Compound & Symmetry & System & Theory & Remark & Result & observed \\
\hline
CrNi$_{7}$ & #123 & - & DFT-PBEsol & doubtful & largest atomic spin magnetic moment 0.678 μB & - \\
RbGdTe$_{2}$ & #166 & cell parameters taken from RbCeTe$_{2}$ & DFT-PBEsol & - & largest atomic spin magnetic moment 6.765 μB & - \\
CsTlVF2Br4 & I-4m2 & - & WC & - & largest atomic spin magnetic moment 0.921 μB & - \\
manganese gallium selenide (MnGa$_{2}$Se$_{4}$) & #82 & -0.5% uniaxial strain parallel to [001] & WC & - & largest atomic spin magnetic moment 4.192 μB & unstrained MnGa2Se4 (I-4): ordered moment 4.8 μB (for Mn, neutron powder diffraction at 4.2 and 3 K) \\
BaCaMnO$_{4}$ & #107 & ε = +1.5% along [001], all other strain components zero & r2SCAN-L & - & largest atomic spin magnetic moment 2.577 μB & - \\
Mn2GeCl6 & C2/m & spins up-up-down-down & hybrid DFT (HSE06) & - & largest atomic spin magnetic moment 4.502 μB & - \\
TlNiAlF6 & P312 & +3.6% biaxial strain in the (0001) plane & DFT (r2SCAN) & - & largest atomic spin magnetic moment 1.769 μB; strain-induced change in total energy 12.61 meV/atom; mean in-plane stress σ$_{∥}$ (positive = tensile) 3.896 GPa & - \\
CrVO4-type PVO$_{4}$ & - & moments aligned in the same direction & HSE03 & - & largest atomic spin magnetic moment 1.883 μB & PVO4 (Cmcm): ordered moment 0.8 μB (for V, 2 K, neutron powder diffraction) \\
Ba$_{2}$CoZnO$_{2}$S$_{2}$ & #156 & +3.6% (0001) biaxial strain & v2-sregTM & - & largest atomic spin magnetic moment 2.468 μB & - \\
TlMnBr$_{3}$ & #221 & cell parameters taken from TlMnCl$_{3}$ & hybrid DFT (HSE06) & - & largest atomic spin magnetic moment 4.401 μB & - \\
Sc$_{8}$Mn$_{3}$SnN$_{2}$ & #38 & cell parameters taken from Sc$_{8}$SnGe$_{3}$N$_{2}$ & HISS & - & largest atomic spin magnetic moment 4.401 μB & - \\
Fe$_{5}$Co$_{3}$PtNi & #99 & - & DFT-PBEsol & - & largest atomic spin magnetic moment 2.732 μB & - \\
Mg$_{2}$CuAs$_{2}$O$_{8}$ & #2 & - & MS-B86bl & - & largest atomic spin magnetic moment 0.675 μB & - \\
CrTeBr & #12 & - & DFT (LDA) & - & largest atomic spin magnetic moment 3.042 μB & - \\
EuMgBi$_{2}$ & #139 & - & hybrid DFT (HSE06) & - & largest atomic spin magnetic moment 7.011 μB & - \\
Tl$_{2}$LiMnH$_{6}$ & #164 & cell parameters taken from Cs$_{2}$LiMnH$_{6}$ & hybrid DFT (HSE06) & - & largest atomic spin magnetic moment 1.769 μB & - \\
Mn2Mo3Pt2Ni3 & P4/mmm & +2% biaxial strain in the (110) plane, other dimensions held & DFT (r2SCAN) & doubtful & largest atomic spin magnetic moment 4.009 μB; mean in-plane stress σ$_{∥}$ (positive = tensile) 8.172 GPa & - \\
VMoCl$_{6}$ & #148 & - & DFT (r2SCAN) & - & largest atomic spin magnetic moment 2.406 μB & - \\
cesium hexafluororhenate(IV) (Cs$_{2}$ReF$_{6}$) & #164 & -1.5% (0001) biaxial strain & DFT (r2SCAN) & - & largest atomic spin magnetic moment 2.566 μB; strain-induced change in total energy 1.760 meV/atom; mean in-plane stress σ$_{∥}$ (positive = tensile) -0.765 GPa & - \\
MnPtSe3S & Pm & spins parallel & r2SCAN+rVV10 & - & largest atomic spin magnetic moment 3.367 μB & - \\
Ca$_{2}$MnO$_{3}$ & #71 & +3.6% uniaxial strain parallel to [010] & hybrid DFT (HSE06) & - & largest atomic spin magnetic moment 4.560 μB & - \\
La2NiS4 & Fmmm & - & MN15-L & - & largest atomic spin magnetic moment 1.129 μB & - \\
SrBiFeNbO$_{6}$ & #146 & -2.25% equibiaxial strain in (0001), other strain components zero & PBEsol+U & - & largest atomic spin magnetic moment 3.780 μB & - \\
K$_{2}$NaUI$_{6}$ & #225 & - & SOGGA & - & largest atomic spin magnetic moment 2.874 μB & - \\
AgFeO2 & P63/mmc & spins up-down-up-down & DFT-PBEsol & - & largest atomic spin magnetic moment 1.108 μB; energy difference E − E(ferromagnetic start) 11.38 meV per Fe atom; density of states within about 0.4 eV of the Fermi energy 0.697 states/eV per atom & - \\
gadolinium vanadate (GdVO$_{4}$) & #13 & cell parameters taken from GdTaO$_{4}$ & HSE12s & - & largest atomic spin magnetic moment 6.970 μB & - \\
Er$_2$TeS & R$\bar{3}$m, no. 166 & - & HISS & - & largest atomic spin magnetic moment 2.998 μB & - \\
TlNiInF$_{6}$ & #149 & - & DFT (LDA) & - & largest atomic spin magnetic moment 1.623 μB & - \\
CoAg$_{7}$ & #139 & - & DFT (r2SCAN) & - & largest atomic spin magnetic moment 2.018 μB & - \\
NiSnCl6 & R-3 & - & optB88-vdW & - & largest atomic spin magnetic moment 1.382 μB & - \\
K$_{3}$CeP$_{2}$S$_{8}$ & #14 & - & DFT (LDA) & - & largest atomic spin magnetic moment 0.881 μB & - \\
Sr$_{2}$FeZnO$_{6}$ & #225 & at a pressure of 9 GPa & hybrid DFT (HSE06) & - & largest atomic spin magnetic moment 2.623 μB & - \\